Simulation summary

formula  space group  method  remark  formation energy [eV/atom]  lab value
CdS  P63/mmc  revPBE+D3(BJ)  -  -0.7  CdS (hexagonal, P63mc): formation enthalpy -149.4 kJ/mol (298 K)
TiTaAl2  P4/mmm  LAK  doubtful: it includes the strain energy of another functional's geometry  -0.4  -
Cu3OI  Pm-3m  MACE-MPA-0 (machine-learned potential)  -  -0.1  -
ordered Sn0.5Ge0.5O2  Cmmm  MACE-MPA-0 (machine-learned potential)  -  -1.8  -
ordered Mg0.5Zn0.5Se  R3m  DFT-PBE  -  -1.0  -
CaIrSi3  I4mm  DFT-PBE  -  -0.6  -
atokite (Pd3Sn)  -  DFT-PBEsol  -  -0.5  -
KSnAs  P63mc  r²SCAN+D3(BJ)  doubtful: it includes the strain energy of another functional's geometry  -0.5  -
YHf2B6  R-3m  DFT-PBEsol  -  -0.9  -
Ni2AgGe  Fm-3m  PET-OMat-S (machine-learned potential)  -  0.0  -
β-cristobalite-type GeO2  I-42d  DFT-PBEsol  -  -1.7  GeO2 (P3121): formation enthalpy -550 kJ/mol, or -1.9 eV/atom (298 K, thermochemical tables)
Mg2Ni3B  R-3m  DFT-PBE  -  -0.2  -
ordered PtTe0.5S0.5  Fmmm  DFT-PBEsol  -  -0.2  -
Sn2Si  I41/amd  DFT-PBEsol  -  0.1  -
BeZnS2  P-4m2  DFT-PBEsol  -  -0.9  -
Au2AgSn  P-6m2  MACE-MPA-0 (machine-learned potential)  -  0.0  -
NaPCO  R3m  SevenNet-0 (machine-learned potential)  -  -0.5  -
VWCO  R3m  DFT-PBEsol  -  -0.7  -
A15 Mo3Ge  Pm-3n  DFT-PBEsol  -  -0.2  formation enthalpy -21 kJ/mol, or -0.0544 eV/atom
NbRuAl2  I-4m2  DFT-PBE  doubtful: it includes the strain energy of another functional's geometry  -0.4  -
CuAu-ordered Ga0.5Al0.5N  P-4m2  DFT-PBE  doubtful: it includes the strain energy of another functional's geometry  -1.0  -
HfMoN2  P-6m2  DFT-PBEsol  -  -1.0  -
layered LiRhO2  R-3m  MACE-MPA-0 (machine-learned potential)  -  -1.3  -
Ti2RuC  P63/mmc  MACE-MPA-0 (machine-learned potential)  -  -0.6  -